Calculated properties

AlCrTa2O8 (Imm2) by HSE06 → calculated direct band gap 4.23 eV, density ρ 7.46 g/cm3, decomposition energy ΔE_d (compound minus competing phases) 28 meV per atom
HfGaGe (Cmcm) by r2SCAN → volume 17.6 A^3/atom
Pt5Ge (P-3m1) by r2SCAN+rVV10 → formation energy from the elements -0.15 eV per atom
TlScO3 (R3c) by HSE06 → calculated direct band gap 2.51 eV, calculated E_gap with SO coupling 2.48 eV
Ga32As8P23N (C222) by r2SCANh → formation energy from the elements -0.51 eV per atom
CuInSi4P4 (P1) by r2SCAN → shear modulus 58 GPa, modulus of elasticity 144 GPa
LiInO2 (0001) (R-3m) by r2SCAN → specific surface energy 0.78 J/m^2
SiO2 (I-42d) by r2SCAN → volume 14.9 A^3/atom [expt.: SiO2 (P3221): volume 12.57 Å³/atom (diffraction)]
PdW4Mo3S14 (R3), interstitial hydrogen (H_i) by r2SCAN+rVV10, against HSE06's band edges → depth of the donor charge transition level from the CBM 0.57 eV, acceptor transition level relative to the valence band maximum 1.25 eV, ionisation energy of the defect's deepest level with respect to the closer band edge 0.57 eV, E_f(H_i⁺, E_F = E_VBM) 1.18 eV
spinel MgIn2O4 (310) (Fd-3m) by r2SCAN (remark: may be polar) → specific surface energy 1.45 J/m^2
Tl4GeS3 (P2_1/m) by vdW-DF3-opt2 → density ρ 7.04 g/cm3, decomposition energy ΔE_d (compound minus competing phases) 82 meV per atom
BaSb2Te4 (Pnma), (101) surface by r2SCAN+rVV10 → ionization potential 5.02 eV
Fe3Rh2Ga (P-3m1) by r2SCAN → formation energy from the elements -0.34 eV per atom
Na6WN4 (P4_2/nmc) by r2SCAN → density ρ 3.95 g/cm3, decomposition energy ΔE_d (compound minus competing phases) 19 meV per atom, cohesive energy E_c 3.48 eV per atom
GdGa18B5N24 (11-2) (P1) by r2SCAN → specific surface energy 1.47 J/m^2
Mg4Ag11Be (Amm2) by r2SCAN → formation energy from the elements -0.06 eV per atom